DFT results

* Hf3SiO8 (I-42m): an optimally tuned hybrid (PBE-based, with a spin-orbit correction) computed energy difference ΔE_g between the smallest direct and fundamental band gaps using the optimally tuned (OT) hybrid 0.23 eV
* Li5InS4 (P21/m): r²SCANh E_form -1.34 eV/atom
* BaBe2N2 (I4/mcm, tetragonal): HSE06 hybrid DFT computed E_g (direct) 2.38 eV
* Lu2SeS2 (Immm, orthorhombic): HSE06+D3 net magnetic moment μ 0.00 μB per atom
* AgInS2 (P-4m2, tetragonal): HSE06 hybrid DFT average volume per atom 24.7 Å3/atom; vs measured: AgInS2 (R-3m): volume 19.76 Å³/atom (diffraction)
* PuBi2 (Cmcm, orthorhombic): r²SCAN+rVV10 average volume per atom 29.6 Å3/atom
* ordered Hf0.75Zr0.25C (Pm-3m, cubic): r2SCAN meta-GGA net magnetic moment μ 0.00 μB per atom
* SiS2 (P42/nmc, tetragonal): r²SCAN+rVV10 E_form -0.70 eV/atom; vs measured: SiS2 (Ibam): formation enthalpy -250.6 kJ/mol, or -0.8658 eV/atom (298 K)
* Al3BC3 (P63/mmc, hexagonal): HSE06, without spin-orbit coupling computed band gap energy E_g of the photodiode material 2.62 eV
* Y2NiZn (P21/m, monoclinic): r2SCAN meta-GGA ratio of the two largest principal plasma energies (smaller/larger) 0.96, solar-weighted absorptance of a planar surface 39 %, light transmittance τ_v of a layer of thickness 10 nm under daylight illumination 29 %, negative of the ratio of the real to the imaginary part of the permittivity at 633 nm 0.29, reflectivity at 633 nm 56 %, polarization-dependent reflectance difference (633 nm) 17 points
* CdIn2GeN4 (I-42m, tetragonal), (102) surface plane: r2SCAN meta-GGA surface energy γ 1.62 J/m²
* CsCuZrSe3 (Cmcm, orthorhombic): r2SCAN meta-GGA crystal density 5.36 g/cm3, ΔE vs. competing phases -76 meV atom⁻¹, crystal binding energy relative to isolated atoms 4.32 eV/atom
* Na4Au3Al (I4/mcm): r2SCAN meta-GGA net magnetic moment μ 0.00 μB per atom
* Sm2Mo2C3 (C2/m): r2SCAN meta-GGA crystal density 8.04 g/cm3, ΔE vs. competing phases 12 meV atom⁻¹, Fermi-level density of states 0.44 per eV per atom
* TiPt8 (I4/mmm, tetragonal): the Boltzmann equation for a metal (r²SCAN, scaled by Ziman's formula, with PBEsol's spin-orbit correction) ρ_ph(77 K) from Ziman's formula (r2SCAN, with any SOC correction) 3.56 μΩ-cm
* TaNiGe (Pnma, orthorhombic): r²SCAN+rVV10 crystal density 12.47 g/cm3, ΔE vs. competing phases -79 meV atom⁻¹, crystal binding energy relative to isolated atoms 6.25 eV/atom, Fermi-level density of states 0.45 per eV per atom
* SrHf(BO3)2 (R-3, rhombohedral): r2SCAN meta-GGA crystal density 5.25 g/cm3, ΔE vs. competing phases -14 meV atom⁻¹, crystal binding energy relative to isolated atoms 6.96 eV/atom
* Li2Mn3Si2O8 (P1): r²SCAN+U crystal density 3.24 g/cm3, ΔE vs. competing phases 52 meV atom⁻¹
* LiHf3Se6 (P-3m1): r²SCAN+rVV10 shear modulus G 28 GPa, elastic modulus (E) 69 GPa
* Y5CuS4 (C2/m): Boltzmann equation in the hybrid HSE06 (remark: without scattering by electrons; metallic, and in good metals electrons carry most of the heat; the lattice part leaves out scattering by electrons, so may be too high) anisotropy factor κ_lat(max)/κ_lat(min) at T = 300 K from the BTE with the HSE06 hybrid functional 1.23, lowest principal lattice thermal conductivity (LTC) at 300 K from an HSE06 phonon BTE calculation 10.46 W m-1 K-1, orientation-averaged phonon thermal conductivity at 300 K calculated with the HSE06 hybrid functional 11.75 W m-1 K-1
* LaY3Sc4O12 (Pm, monoclinic): HSE06 hybrid DFT κ_ph(300 K) along a from HSE06 Boltzmann transport calculations 2.79 W m-1 K-1, κ_lat along the b axis at 300 K from the phonon Boltzmann equation in HSE06 2.46 W m-1 K-1, κ_L along c at 300 K (HSE06, phonon BTE) 2.94 W m-1 K-1, Λ_50 at 300 K (phonon BTE, HSE06) 30.0 nm, Tr(κ_L)/3 of the isotope-pure crystal at 300 K from the phonon Boltzmann equation with HSE06 2.73 W m-1 K-1, relative contribution of four-phonon processes to the scattering of heat-carrying modes at 300 K, from the Boltzmann transport equation with HSE06 14.5 %
* ordered MgTe0.75S0.25 (Pmm2, orthorhombic), (101) surface plane: r2SCAN meta-GGA surface energy γ 0.53 J/m²
* AuIn5Se4S4 (Cmm2, orthorhombic): DD-r²SCANH with spin-orbit coupling difference between the lowest direct and fundamental band gaps (E_dir − E_g) in DD-r2SCANH 0.27 eV
* NbMo5 (Cmmm, orthorhombic): r2SCAN meta-GGA shear modulus G 114 GPa, elastic modulus (E) 298 GPa